BaMo(PO4)2 (C2/m): calculated and measured properties

Curie-Weiss temperature. Calculations give -11 K with r2SCAN linear response and -28 K with r2SCAN+U. Experiment gives -111 K (give or take 11, from the magnetic susceptibility, on a polycrystal).

Volume. Calculations give 14.2 Å³/atom with r2SCAN, 14.16 Å³/atom with PBEsol, 14.51 Å³/atom with PW91, 14.99 Å³/atom with MACE-MPA-0 (machine-learned potential), 14.34 Å³/atom with HSE06, 14.94 Å³/atom with SevenNet-l3i5 (machine-learned potential), 14.92 Å³/atom with PET-OMat-S (machine-learned potential), 13.89 Å³/atom with r2SCAN+rVV10 and 14.17 Å³/atom with r2SCAN+U. Experiment gives 14.06 Å³/atom (diffraction).